Calculations on neutral antisite sulfur on the tin sublattice (next to 6 S) in S₇SeSn₄ (R3m, No. 160) (supercell size: 24 atoms, reference: pure elements) with rSCAN (remark: doubtful: it includes the strain energy of another functional's geometry) yield a formation energy E_f of 3.64 eV. With r2SCAN, we obtain for mercury on the indium site (site 1 of 4) in AlAsIn₄Sb₄ (Cm, No. 8) (1-in-12 replacement) a substitution energy E_sub of 1.01 eV. With PBE+D3(BJ), we obtain for a neutral vacant molybdenum site (next to 3 Se and 3 Te) in MoSe₃TeW (P3m1, No. 156) (36-atom simulation cell) (remark: doubtful) a total spin magnetic moment of the cell of 0.236 μB and a highest spin magnetic moment among all atomic sites of 0.043 μB. Calculations on nitrogen on the oxygen site (next to 3 Mg and 2 Zn) in MgO₂Zn (P6̄m2, No. 187) (1-in-16 replacement) with PBE0 (remark: doubtful) yield a calculated max. energy gap near EF of 2.122 eV. When Mg0.5Zn0.5O (alloy) is measured, the band gap is 4.5 eV (film, metastable solid solution). With PBEsol, we obtain for the (110) face of bcc elemental potassium (thickness t = 18.7 Å) (remark: doubtful: it includes the strain energy of another functional's geometry) a γ_surf of 0.12 J/m2. Experimentally, K (bcc, Im-3m) has a mean surface energy of 0.149 J/m². With PBE+D3(BJ), we obtain for a nanosheet of Se₄SnZr (P2/m, No. 10) (1-layer) an average nearest-neighbor distance of 2.697 angstrom, an out-of-plane distance between the outermost atoms of 3.222 angstrom, a cell length a of 3.738 angstrom and a lattice constant b of 6.684 angstrom. With r2SCAN, we obtain for the (100) surface of Pb2Be2MgS5 (C2/m) (12.9 Å film) (remark: doubtful: it includes the strain energy of another functional's geometry) a γ_surf of 0.13 J/m2. Calculations on disodium peroxide (P31m, No. 157) with B3LYP yield a calculated max. energy gap near EF of 4.205 eV and a calculated energy gap between occupied and unoccupied states of 4.205 eV. Calculations on neutral antisite selenium on the sulfur sublattice in Ga₂In₂SSe₃ (P3m1, No. 156) (+1% biaxial epitaxial strain on (0001) (ordered-phase indexing), 32-atom simulation cell, elemental phases as reference) with PBE+D3(BJ) yield a formation energy E_f of 0.14 eV. With PBE+D3(BJ), we obtain for ZrMoTeO8 (P3m1) a highest Γ-point phonon frequency of the simulation cell of 977.5 cm^-1. Calculations on a nanosheet of gamma-gallium monoselenide (R3m, No. 160) (1-layer) with HSE06@PBE yield a calculated lowest direct bandgap of 2.943 eV. Experimentally, GaSe (R3m) has a band gap of 3.0 eV (film, doped, 2 layers, 77 K, Scanning tunnelling spectroscopy). With PBEsol, we obtain for a sheet of Ti4S4Te3Se a D(E) averaged from about 0.4 eV below to about 0.4 eV above EF of 0.644 states/eV per atom. Calculations on the (010) face of AlGaIn₂P₄ (Cm, No. 8) (thickness t = 10.0 Å) with PBE yield a calculated lowest direct bandgap of 1.727 eV. Calculations on barium on the lanthanum site (site 2 of 2) in cubic lanthanum sesquioxide (1-in-16 replacement) with SevenNet-0 (machine-learned potential) yield a substitution energy E_sub of 3.31 eV. Calculations on a neutral Al vacancy in LaYAl2O6 (R32) (40-atom cell) with r2SCAN yield a total spin magnetic moment of the cell of 3 μB and a highest spin magnetic moment among all atomic sites of 0.534 μB. Calculations on a nanosheet of aluminium trichloride (C2/m, No. 12) (3 layers thick) with HSE06 yield a calculated energy band gap of 6.69 eV. Calculations on a neutral Zr-on-Hf antisite (site 2 of 2) in Hf3ZrO8 (P2/m) (24-atom cell, from the pure elements) with MACE-MPA-0 (machine-learned potential) yield a formation energy E_f of 0.70 eV. Calculations on arsenic on the selenium site in O₃SeSn₂ (R3̄m, No. 166) (1-in-4 replacement) with r2SCAN yield a substitution energy E_sub of 2.25 eV. With r2SCAN, we obtain for the (112̄0) face of GeSi₂Sn (P3m1, No. 156) (H-terminated 4.1 Å slab) an EA of 2.82 eV. Calculations on HfTi3N4Cl4 (Cmm2) with PET-OMAD-S+D3(BJ) (machine-learned potential) yield a heat of formation of -1.76 eV per atom. Calculations on CdS₃SeZn₃ (Amm2, No. 38) with PBE yield an isotropic aggregate VP of 4.597 km/s, a vt (polycrystal) of 2.400 km/s and a Debye temperature from elastic constants of 283.6 K. With WC, we obtain for the (010) surface of WGeSi (Cmcm) (16.1 Å film) a work function of 4.38 eV. Calculations on a neutral S-on-Se antisite (site 1 of 2) in Cd2SeS (P-4m2) (24-atom cell, from the pure elements) with MS2 (remark: doubtful: it includes the strain energy of another functional's geometry) yield a formation energy E_f of -0.13 eV. With PBE+D3(BJ), we obtain for lithium selenate (Cmcm, No. 63) an effective mass of electrons of 0.75 m₀.